Simulation summary

A neutral oxygen vacancy defect in WInO4 (P2/c, No. 13) was studied in r²SCAN, where its total magnetic moment change ΔM upon vacancy formation equals 2.73 Bohr magnetons.

Al2BeSiN4 (Pc, No. 7) was studied in r²SCAN+rVV10, where its bulk modulus B0 equals 223 GPa.

Within DD-RSH-CAM, Dy2TeS2 (Immm, No. 71) (remark: 4f levels left out) is found to have a computed lowest direct band-to-band transition energy minus band gap in DD-RSH-CAM of 0.36 eV.

Cu2LaNaP2 (P-3m1, No. 164) was studied in r²SCAN+rVV10, where its E_form equals -0.83 eV/atom.

A neutral oxygen vacancy defect in kusachiite (CuBi2O4) was studied in r²SCAN+rVV10, where its total magnetic moment change ΔM upon vacancy formation equals 0.00 Bohr magnetons.

Within the study of adsorption in HSE06 (starting from r²SCAN's structures), the (201) surface of ZrRhCu2 (Pmmn) is found to have a HSE06 adsorption energy of H of -0.844 eV.

wurtzite BeO (P63mc) was studied in HSE06, where its computed band-gap energy equals 9.58 eV. As measured, it has a band gap of 10.6 eV.

Within r²SCAN, LaPbO (P4/nmm, No. 129) is found to have a bulk modulus B0 of 62 GPa.

Ta8Ti (I4/mmm, No. 139) was studied in r²SCAN (remark: the magnetic order is undecided), where its largest atom-resolved magnetic moment equals 0.55 Bohr magnetons, its μ_0M_s equals 0.00 T, its spin polarization ratio at the Fermi energy (absolute value) equals 0.00 % and its FM stabilisation energy against the most favourable competing order equals -7 meV per magnetic atom.

Ba3Ta4NbO15 (P4/mbm) was studied in r²SCAN, where its E_form equals -3.24 eV/atom.

Within r²SCAN, the Fe4Hf4Ge7(100) surface (I4/mmm, No. 139) (remark: on the Ge side of (100), nearest to Hf) is found to have a kinetic barrier to dissociation of surface-bound H2O with the r2SCAN meta-GGA of 0.27 eV and a r2SCAN transition-state energy for H2O dissociation of -0.919 eV.

K3NpO6 (P21/c, No. 14) was studied in r²SCAN, where its bulk modulus B0 equals 41 GPa.

Within r²SCAN+rVV10, Hf4Ba5S13 (I4/mmm, No. 139) is found to have an E_form of -2.18 eV/atom.

Within r²SCAN, Y4Fe3Al16 (P4/mmm) (remark: the magnetic order is undecided) is found to have a largest atom-resolved magnetic moment of 1.83 Bohr magnetons, a μ_0M_s of 0.00 T, a spin polarization ratio at the Fermi energy (absolute value) of 0.00 % and a FM stabilisation energy against the most favourable competing order of -65 meV per magnetic atom.

Within the study of a defect (r²SCAN+rVV10, against HSE06's band edges), interstitial Ga in MgCdZn2Se4 (I-42m) is found to have a ΔEf of the defect at midgap under optimal growth conditions for its formation of 1.80 eV and an energy to form the interstitial from its elemental reservoir at a mid-gap Fermi level of 1.80 eV.

Within HSE06+D3, As2Se3 (P21/c, No. 14) is found to have a volume per atom of 23.7 Å3/atom. In the lab, As2Se3 (P21/c) shows a volume of 25.62 Å³/atom (diffraction).

Within PBEsol, the rock salt BaO(100) surface is found to have an E_surf of 0.35 J/m².

Within r²SCAN+rVV10, K2Se2 (P-62m) is found to have a volume per atom of 33.8 Å3/atom.

Within RPBE, the Cu2CaGe2(103) surface (I4/mmm, No. 139) is found to have a DFT (RPBE) adsorption energy for H* of 0.07 eV, a RPBE-calculated adsorption energy E_ads for CH3 of 0.82 eV and a relative adsorption energy Ead(H) − Ead(CH3) at the RPBE level of -0.75 eV.

AlCo2Lu2 (Immm, No. 71) (double counting: fixed, kelvin: 600) was studied in r²SCAN+DMFT at 600 K with a fixed double counting, where its magnetic-ion contribution to the states at the poorer edge of the DMFT gap (0 if there is no gap or a wide band sets it) equals 0.00 %.

Ga2AuZr (P4/mmm, No. 123) was studied in PBEsol, where its G equals 56 GPa and its elastic modulus (E) equals 147 GPa.

Within r²SCAN+U, alpha-VNaO2 is found to have a computed direct band gap of 1.45 eV.

ScCoCa3O6 (R-3c, No. 167) was studied in r²SCAN, where its magnetic moment per atom equals 0.00 Bohr magnetons per atom.

AlY2H2 (Cmcm, No. 63) was studied in r²SCAN, where its volume per atom equals 17.6 Å3/atom.

K2AgP (Cmcm) was studied in r²SCAN, where its ionisation energy of a hydrogen-like donor equals 75.2 meV, its aB* of a hydrogen-like donor equals 9.4 Å and its effective static dielectric constant seen by a point charge equals 10.4.

Within HSE06, HgMgSe2 (Pmn21, No. 31) is found to have a computed band-gap energy of 1.29 eV.

CuHg2AlTe4 (I-42m) was studied in HSE06, where its computed band-gap energy equals 0.98 eV.

Interstitial Ag in BaB2S4 (Cc) was studied in r²SCAN+rVV10, where its interstitial silver binding energy equals -2.19 eV, its relaxation volume of one Ag interstitial equals 18.1 Å³ and its change in total magnetic moment of the cell on adding one Ag atom equals 1 Bohr magnetons.

Within r²SCAN, without spin-orbit coupling, over all directions, ThGeO4 (I41/a, No. 88) is found to have an electron band mass of 0.76 m₀.

Within r²SCAN, Sc3InS (Pnma) is found to have a bulk modulus B0 of 79 GPa.

the Ca4LiB3N6(211) surface (Im-3m, No. 229) was studied in r²SCAN (remark: may be polar), where its E_surf equals 1.47 J/m².

double perovskite NbScBa2O6 (Fm-3m, No. 225) was studied in r²SCAN+rVV10, where its volume per atom equals 13.8 Å3/atom.